Compound; Space group; Case; Theory; Result; observed
CaNi₂Ge₂; I4/mmm; (105)-oriented surface, non-spin-polarized; DFT-PBEsol; vacuum work function 3.70 eV; -
Ag₂GeSeS₂; Cmc2₁; -; r2SCAN+rVV10; magnetic moment 0.00 μB per atom; -
HfFeAl; Cmcm; -; DFT-r2SCAN; "modulus of elasticity in shear 94 GPa; modulus of elasticity in tension 228 GPa"; -
Fe₅Al₄; I4/mmm; -; DFT-r2SCAN; formation energy per atom -0.17 eV/atom; -
LaNi₄Ga; P6̄m2; -; DFT-r2SCAN; formation energy per atom -0.37 eV/atom; -
BaGaH₅; Pmn2₁; -; DFT-r2SCAN; "H₂ release energy 0.02 eV per molecule; first-step weight loss due to H₂ release 1.43 %"; -
Hg2ZnTe3; Cc; -; G0W0@r2SCAN; "lowest direct r2SCAN+G0W0 bandgap 0.57 eV; offset of the smallest direct gap above the band gap in G0W0 starting from r2SCAN 0.00 eV"; -
rock-salt SrO; Fm3̄m; -; DFT-r2SCAN; "modulus of elasticity in shear 60 GPa; modulus of elasticity in tension 148 GPa"; shear modulus = 58.72 GPa (rock salt, single crystal, 300 K, Hill average from single-crystal constants, ultrasonic pulse), Young's modulus = 143 GPa (cubic, polycrystal, 293 K)
SrPd2Ge2; I4/mmm; (102) surface; DFT-r2SCAN; surface formation energy 0.91 J/m²; -
B20 MnGe; -; -; PBEsol+DMFT at 600 K with a fixed double counting; "magnetic-ion share of the DMFT DOS at the gap edge where that share is smaller (0 if gapless or if a wide band sets the gap) 0.00 %; site-averaged persistent magnetic moment μ_Mn in DMFT 2.16 μ_B"; -
CoNb4S8; P63/mmc; -; r2SCAN+rVV10; "ρ 5.01 g/cm3; decomposition energy ΔEd (compound minus competing phases) -7 meV atom⁻¹; cohesive energy (E_coh) 5.60 eV/atom; Fermi-level density of states 0.33 per eV per atom"; -
SrP; P6̄2m; -; LAK; "calculated Eg (direct) 1.66 eV; calculated Eg (with SOC) 1.04 eV"; -
trigonal SbI₃; -; -; r2SCAN+rVV10; atomic volume 41.2 Å³ per atom; volume = 42.20 Å³/atom (diffraction)
V₂Si₂O₇; P1̄; -; G0W0@HSE06; "G0W0/HSE06 lowest spin-allowed direct bandgap 4.24 eV; CBM spin splitting ΔE_CBM (G₀W₀/HSE06) 0.00 eV; HSE06+G0W0 band gap 4.23 eV; valence band edge spin splitting (HSE06+G0W0) 0.00 eV"; -
RbScTe₂; R3̄m; -; DFT-r2SCAN; ε∞ (r2SCAN) 6.98; -
Sr₂Sc₂O₅; Ima2; -; GW (G0W0@HSE06); calculated band-gap energy 5.73 eV; -
Y2MgSe4; Fd-3m; (100) surface; DFT-r2SCAN; surface formation energy 0.55 J/m²; -
Ba₈Sb₄H₂O; I4/mmm; -; DFT-r2SCAN; magnetic moment 0.00 μB per atom; -
BaFeF₄; Cmc2₁; -; r2SCAN+U; calculated Eg (direct) 3.35 eV; -
K₅Sc₃F₁₄; P4/mnc; -; DFT-r2SCAN; formation energy per atom -3.75 eV/atom; -
MnFeGa; P3m1; -; DFT-r2SCAN; "modulus of elasticity in shear 56 GPa; modulus of elasticity in tension 149 GPa"; -
Nd₃Pt₈Ga₃; C2/m; (100)-oriented surface; DFT-r2SCAN; surface formation energy 1.22 J/m²; -
NaAgMnTe₂; P3m1; -; r2SCAN+rVV10; magnetic moment 0.00 μB per atom; -
LiFeF₃; Cmc2₁; -; DFT-r2SCAN; formation energy per atom -2.67 eV/atom; -